DFT results

r²SCAN+D3(BJ) predicts that ZnSc2SiO6 (space group I4/m) has a V/N of 10 Å3/atom.
PBE gives α-zirconium a V/N of 23 Å3/atom. Measurements on Zr (P63/mmc) find a volume of 23.28 Å³/atom (diffraction).
LDA predicts that In2Ga2P3Sb (space group Amm2) has a V/N of 24 Å3/atom.
r2SCAN gives Pb2ZrRuO6 (space group P4/mmm) a V/N of 13 Å3/atom.